{"formula": "AuBr3Rb4", "sg": "Cmmm, #65", "xc": "PET-OMAD-S (machine-learned potential)", "shear modulus (Hill average) [GPa]": 6.77, "Young's modulus (Hill average) [GPa]": 17.26, "Poisson's ratio (Hill average)": 0.275, "longitudinal speed of sound in a polycrystal [km/s]": 2.332, "transverse speed of sound in a polycrystal [km/s]": 1.300, "elastic Debye temperature [K]": 125.7}
{"formula": "GaInN4Sc2", "sg": "P4mm, #99", "xc": "DFT-HSE06", "density [g/cm³]": 6.097, "mean distance to the nearest neighbour [Å]": 2.159, "lattice constant a [Å]": 3.186, "lattice constant c [Å]": 8.868, "mean distance from the Ga site to its 6 nearest neighbours [Å]": 2.213}
{"formula": "ordered Sc0.5In0.5N", "sg": "P2/m, #10", "xc": "revM06", "calculated band gap [eV]": 4.52}
{"formula": "C4SiTaV2", "sg": "P3m1, #156", "xc": "DFT-HSE06", "calculated band gap [eV]": 0.00}
{"formula": "scheelite-type O4VY", "case": "-3% biaxial (100) strain at constant perpendicular cell length", "measured": "unstrained O4VY (zircon, I41/amd): band gap 3.8 eV (single crystal, optical absorption and reflectance)", "xc": "AM05", "calculated band gap [eV]": 2.82}
{"formula": "Cd3HgS2Te2", "sg": "P3m1, #156", "xc": "B1WC", "calculated band gap [eV]": 0.55}
{"formula": "RhSn2", "sg": "I4/mcm, #140", "xc": "DFT (LDA)", "density of states within about 0.2 eV of the Fermi level [states/eV per atom]": 0.387}
{"formula": "MoP", "sg": "P-6m2, #187", "case": "under biaxial strain of +1% in the (0001) plane", "measured": "unstrained MoP (P-6m2): volume 14.35 Å³/atom (diffraction)", "xc": "DFT-r2SCAN", "volume [Å³ per atom]": 14.6}
{"formula": "O4SbSc", "sg": "P21/c, #14", "xc": "DFT-PBEsol", "energy of formation [eV per atom]": -2.44}
{"formula": "BaO3Sr2", "sg": "Immm, #71", "xc": "rigid-ion Morse (force field)", "bulk modulus [GPa]": 55}
{"formula": "HfZrSnN", "sg": "P-6m2", "xc": "DFT-HSE06", "remark": "doubtful: it includes the strain energy of another functional's geometry", "energy of formation [eV per atom]": -1.12}
{"formula": "In2Rh2Sn", "sg": "P-3m1, #164", "xc": "DFT-HSE06", "density of states within about 0.2 eV of the Fermi level [states/eV per atom]": 0.338, "shear modulus (Hill average) [GPa]": 57.45, "Young's modulus (Hill average) [GPa]": 151.3, "elastic constant C11 [GPa]": 210.8, "elastic constant C12 [GPa]": 104.8, "elastic constant C13 [GPa]": 93.73}